Fe3Sn (Fm-3m) by DFT-PBE => mean atomic volume 13.7 Å^3/atom; vs measured: Fe3Sn (P63/mmc): volume 13.98 Å³/atom (diffraction)
ZnPb3O4 (I4mm) by PBE+D3(BJ) => mean atomic volume 19.1 Å^3/atom
Sr2CuWO6 (Fm-3m) by DFT (LDA) => mean atomic volume 11.9 Å^3/atom; vs measured: Sr2CuWO6 (I4/m): volume 12.40 Å³/atom (diffraction)
HfTi3O8 (C222), -1.5% isotropic strain within the (100) plane by DFT-PBEsol => mean atomic volume 11.9 Å^3/atom